DFT results

compound  space group  system  observed  method  remark  result
Ga3P2As  No. 119  -  -  PET-MAD-S 1.6 (machine-learned potential)  -  isotropic average of the lattice thermal conductivity tensor at room temperature 37.22 W/(m K); lattice thermal conductivity perpendicular to the c axis at room temperature 41.13 W/(m K); κ_l,avg (300 K, no isotope scattering) 38.37 W/(m K)
CaAl2Si2-type BaMg2As2  No. 164  -  -  mBJ  -  electron effective mass m* 0.42 m_0
zinc-blende AlAs  F-43m  +0.8% biaxial strain in the (111) plane  unstrained AlAs (F-43m): thermal conductivity 91 W/(m K) (300 K, handbook value), thermal conductivity 0.8 W/(cm K) (300 K); unstrained AlAs (zincblende, F-43m): thermal conductivity 0.91 W/(cm K), or 91 W/(m K) (300 K)  DFT-PBEsol  -  lowest zone-center optical phonon frequency (negative if imaginary) 348.6 cm-1; isotropic average of the lattice thermal conductivity tensor at room temperature 71.49 W/(m K); lattice thermal conductivity perpendicular to the c axis at room temperature 71.29 W/(m K); lattice thermal conductivity κ_L along c at room temperature 71.91 W/(m K); κ_l,avg (300 K, no isotope scattering) 71.49 W/(m K)
VSi3  No. 139  -  -  DFT (LDA)  -  mean atomic volume 12.6 Å³ per atom
PdAgSnSb  No. 156  -  -  DFT-PBEsol  -  mean atomic volume 21.4 Å³ per atom
cristobalite-like germanium diselenide  No. 122  -  GeSe2 (amorphous): optical gap 2.1 eV (298 K)  rSCAN  -  calculated energy band gap 1.95 eV
NbTa2C3  P-3m1  -  -  PET-OMat-S (machine-learned potential)  -  C44 210.8 GPa; polycrystalline Poisson's ratio ν (Hill average) 0.260; aggregate compressional wave velocity V_P 6.679 km s⁻¹; v_t (polycrystal) 3.804 km s⁻¹; Debye temperature from elastic constants 561.0 K
β-cristobalite silica  No. 122  -  SiO2 (P3221): volume 12.56 Å³/atom (298 K, diffraction)  PET-OMAD-S (machine-learned potential)  -  mean atomic volume 15.2 Å³ per atom
YScB4  No. 47  -  -  DFT (LDA)  -  DOS within ~0.4 eV of E_F 0.322 states/eV per atom; mixing energy relative to YB2 and ScB2 in the P6/mmm structure 30.60 meV atom⁻¹
VPdSi  P4/nmm  -  -  DFT-PBEsol  -  calculated energy band gap 0.00 eV
Ga4PAsSb2  I-42m  -  -  DFT-PBEsol  without LO-TO splitting  highest Γ-point phonon frequency 322 cm-1
ordered Mg0.5Zn0.5O  No. 160  +2.25% [11-20] uniaxial strain  -  PET-OMat-S (machine-learned potential)  -  mean atomic volume 12.4 Å³ per atom
ReC2  No. 194  -  -  PET-OMat-S (machine-learned potential)  -  lowest zone-center optical phonon frequency (negative if imaginary) -88.53 cm-1
rock-salt lithium fluoride  -  +1% biaxial strain parallel to (111), zero out-of-plane strain  unstrained LiF (Fm-3m): band gap 13.6 eV (direct)  SCAN  -  calculated energy band gap 9.87 eV
CaIn2  P63/mmc  -  -  r2SCAN+SOC  -  calculated energy band gap 0.00 eV
AlB3N4  No. 215  -  -  DFT-PBEsol  -  mean atomic volume 7.0 Å³ per atom